WV3Ta2 (R-3m), +2% biaxial strain in the (11-20) plane, other dimensions held
functional: HSE06
calculated band gap: 0.00 eV

CaSbO3 (R-3)
functional: SevenNet-l3i5+D3(BJ) (machine-learned potential)
remark: without LO-TO splitting
highest zone-center phonon: 633 cm⁻¹

ZrPbO3 (Amm2), +4.5% shear strain between [100] and [010]
functional: mBJ
electron effective mass: 0.43 electron masses

COS (R3m), at 1 GPa
functional: HISS
calculated smallest direct gap: 6.763 eV

RhCoRu6Sc8 (Cmmm)
functional: MS1
density of states within about 0.4 eV of the Fermi level: 0.644 states/eV per atom

Mn2RuC6N6 (P-31m)
functional: r²SCAN
electron effective mass: 1.22 electron masses

C36H32O4 (P-1), at 2 GPa
functional: PBEsol0
calculated smallest direct gap: 4.845 eV

Mo5Nb2 (I4/mmm), -1.6% uniaxial strain along [110]
functional: HSE06
calculated band gap: 0.00 eV

Cr3Mn4 (I4/mmm)
functional: MEAM (force field)
elastic constant C44: 86.33 GPa
Poisson's ratio (Hill average): 0.313
longitudinal speed of sound in a polycrystal: 5.728 km/s
transverse speed of sound in a polycrystal: 2.988 km/s
elastic Debye temperature: 431.8 K

AlGa2InSb4 (Fmm2)
functional: SevenNet-l3i5+D3(BJ) (machine-learned potential)
volume: 30.0 Å³ per atom

NbBiO4 (Cmc21), +1% uniaxial strain along [100]
functional: HSE06
volume: 13.9 Å³ per atom
expt.: unstrained NbBiO4 (P-1): volume 13.55 Å³/atom (diffraction)

Mo2WSe6 (P-6m2), +3% biaxial strain in the (0001) plane, other dimensions held
functional: HSE06+D3
calculated band gap: 1.08 eV

HfSiO4 (Cmmm), on the lattice of TiSiO4
functional: AM05
electron effective mass: 0.59 electron masses

FeLa2BaS5 (I4/mcm), spins alternating (101) planes
functional: GGA-PBEsol
largest spin moment on one atom: 2.925 μB
energy relative to the ferromagnetic start: 158.5 meV per Fe atom

Y2C3N6 (C2/m), +2.4% biaxial strain in the (001) plane
functional: r²SCAN
volume: 13.3 Å³ per atom

Co5Ge3 (Cmmm), +2.4% biaxial strain in the (010) plane
functional: GGA-PBEsol
lattice constant a: 6.642 Å
lattice constant b: 7.342 Å
lattice constant c: 3.784 Å
density: 9.224 g/cm³
mean distance to the nearest neighbour: 2.414 Å
shortest distance from Co to its first shell of neighbours: 2.355 Å

Hg3Cu7 (C2/m), +3% uniaxial strain along [001]
functional: GGA-PBEsol
volume: 14.2 Å³ per atom

GaAg3Ca2 (R-3m)
functional: LDA
volume: 19.8 Å³ per atom

GaAgPdPt (P4mm)
functional: optB86b-vdW
formation energy: -0.41 eV per atom

C18H18Br2N2O2 (P-1)
functional: LDA
calculated band gap: 3.21 eV

CoFeBaP2 (C2)
functional: GGA-PBEsol
density of states within about 0.4 eV of the Fermi level: 0.564 states/eV per atom
energy relative to the I-4m2 order: 4.246 meV/atom

Zn2Mg2RbAs3 (P-4m2)
functional: PBE0
calculated smallest direct gap: 2.381 eV

Ba3Mn2S6 (I4/mmm), spins alternating (110) planes
functional: BEEF-vdW
magnetic moment: 0.00 μB per atom

YTaO4 (P-4m2)
functional: PBE0@PBE
calculated smallest direct gap: 5.411 eV
expt.: YTaO4 (C2/c): band gap 5.0 eV (transmittance)

Bi2Ba5OSe (P4/mmm)
functional: LAK
calculated smallest direct gap: 0.679 eV

BiYLa3Sb3 (Amm2)
functional: LAK
density of states within about 0.2 eV of the Fermi level: 0.093 states/eV per atom

Y2Mg2O5 (P63/mmc), on the lattice of Mg2Sc2O5
functional: r²SCAN
bulk modulus: 222 GPa

Al2PdIr2MnTi2 (P-4m2), +1.6% biaxial strain in the (001) plane
functional: optB88-vdW
calculated band gap: 0.00 eV

ZnPd5Zr (P4/mmm)
functional: SG4
volume: 15.8 Å³ per atom

Bi2Se2Te (R3m), +1% biaxial strain in the (0001) plane
functional: PBE0
calculated smallest direct gap: 1.243 eV
expt.: unstrained Bi2Se2Te (alloy, R-3m): band gap 0.25 eV (ARPES at 10-80 K)

C12H12N2Te2 (P-1), -1.5% uniaxial strain along [001]
functional: r2SCAN+D3(BJ)
electron effective mass: 1.34 electron masses

TcCaF6 (P312)
functional: r²SCAN
volume: 14.7 Å³ per atom